CuZn4 (space group C2/m), +2% uniaxial strain along [100]; PBE; volume: 14 Å³ per atom
4H-Ge; RPBE; volume: 25 Å³ per atom [lab value: Ge (Fd-3m): volume 22.63 Å³/atom (298 K, diffraction)]
Ga2InN2Sb (space group Imm2, orthorhombic), ε_biax = +1% in the (001) plane; PBEsol; volume: 17 Å³ per atom
O8P4Zr7 (space group P-1, triclinic); PBEsol; volume: 16 Å³ per atom
α-Ge3N4, ε_biax = -0.5% in the (0001) plane; LDA; volume: 12 Å³ per atom
ordered W0.5Mo0.5S3 (space group P4mm, tetragonal); PBEsol (remark: doubtful: it relaxed to a cell whose proportions differ from the given one's by over 8%); volume: 29 Å³ per atom
tetragonal O3PbTi (space group P4mm, tetragonal); PBEsol; volume: 13 Å³ per atom [lab value: volume 12.62 Å³/atom (298 K, diffraction)]
BaSrHf2O6 (space group P4/mmm), +3% biaxial strain in the (001) plane; PBEsol; volume: 15 Å³ per atom
GaGe2SbTe5 (space group P3m1, trigonal), ε_biax = -0.75% in the (0001) plane; rev-vdW-DF2; volume: 28 Å³ per atom
ScVZn2 intermetallic (space group P4/mmm, tetragonal); PBEsol; volume: 16 Å³ per atom
IrRu3 (space group R-3m); PBE; volume: 14 Å³ per atom
vanadium sulfide (V2S5) (space group P2/m, monoclinic), 3 GPa; PET-MAD-S 1.6 (machine-learned potential); volume: 20 Å³ per atom
CrMnS2 (space group P4/mmm); r2SCAN (remark: doubtful); volume: 17 Å³ per atom
lithium lanthanum iron oxide (LiLa2FeO6) (space group R-3, rhombohedral), ε_biax = -2.4% in the (0001) plane; CHGNet 0.3.0 (machine-learned potential); volume: 11 Å³ per atom
AgNO3 (space group R-3c); r2SCAN; volume: 9 Å³ per atom [lab value: AgNO3 (Pbca): volume 12.97 Å³/atom (diffraction)]
CdO6Si2Zn (space group Cm, monoclinic), ε_biax = -1.5% in the (010) plane; PET-OMat-S (machine-learned potential); volume: 10 Å³ per atom